DFT (r2SCAN) predicts that HgW2Se2S2 (space group R-3m) has a magnetic moment per atom of 0.00 μB/atom. r²SCAN+rVV10 predicts that Sr₃AlN₃ (space group P6₃/m, #176) has a magnetic moment per atom of 0.00 μB/atom. r²SCAN+rVV10 predicts that bixbyite In₂O₃ has a magnetic moment per atom of 0.00 μB/atom. r²SCAN+rVV10 predicts that Y₄TeS₅ (space group C2, #5) has a magnetic moment per atom of 0.00 μB/atom. r²SCAN+rVV10 predicts that BaZn₃S₄ (space group P3₁21, #152) has a magnetic moment per atom of 0.00 μB/atom. r²SCAN+rVV10 predicts that LiLaC (space group P4/mmm, #123) has a magnetic moment per atom of 0.22 μB/atom. DFT (r2SCAN) predicts that Sm2O3 (space group Ia-3) (remark: 4f moments left out) has a magnetic moment per atom of 0.00 μB/atom. DFT (r2SCAN) gives BaHSi2B2O8F (space group P1) a magnetic moment per atom of 0.00 μB/atom. hybrid DFT (HSE06) predicts that Mg₄ZnO₅ (space group Cmc2₁, #36) has a magnetic moment per atom of 0.00 μB/atom. DFT (r2SCAN) gives Na₄Li₁₁Sr₈CuSi₈O₃₂ (space group I4̄, #82) a magnetic moment per atom of 0.00 μB/atom. DFT (r2SCAN) predicts that ZnBeSiO₄ (space group I4̄, #82) has a magnetic moment per atom of 0.00 μB/atom. hybrid DFT (HSE06) predicts that Cu2ScGaO4 (space group P-3m1) has a magnetic moment per atom of 0.00 μB/atom. PBE0 gives Cs₃Pb₄CuF₁₂ (space group P2/m, #10) a magnetic moment per atom of 0.00 μB/atom. r²SCAN+rVV10 predicts that Ag₂MgSiTe₄ (space group I4̄2m, #121) has a magnetic moment per atom of 0.00 μB/atom. r²SCANh predicts that Rb₂BeH₄ (space group Pnma, #62) has a magnetic moment per atom of 0.00 μB/atom. r²SCAN+rVV10 gives Hg₂CdTeS₂ (space group Cc, #9) a magnetic moment per atom of 0.00 μB/atom. r²SCANh predicts that Cu₈Cd₁₅BeIn₈S₃₂ (space group P4̄, #81) has a magnetic moment per atom of 0.00 μB/atom. DFT (r2SCAN) gives Lu2Mn3O6 (space group P-1) a magnetic moment per atom of 0.00 μB/atom. r²SCAN+rVV10 gives Na₂Ni₃Ge₅ (space group Ibam, #72) a magnetic moment per atom of 0.00 μB/atom. DFT (r2SCAN) gives LaPtCu4 (space group F-43m) a magnetic moment per atom of 0.00 μB/atom. DFT (r2SCAN) gives Fe₃Co (space group P4/mmm, #123) a magnetic moment per atom of 2.47 μB/atom. In the lab, Fe0.75Co0.25 (alloy, Im-3m) shows a saturation moment per atom of 2.45 μB (magnetization). DFT (r2SCAN) predicts that Lu₂MnHf₂N₅ (space group C2/m, #12) has a magnetic moment per atom of 0.00 μB/atom. r²SCAN+rVV10 gives CsLiZn₁₂Al₂ (space group P6̄2m, #189) a magnetic moment per atom of 0.00 μB/atom. DFT (r2SCAN) predicts that CaGd₄Bi₄O₁₃ (space group C2/m, #12) (remark: the magnetic order is undecided) has a magnetic moment per atom of 0.32 μB/atom.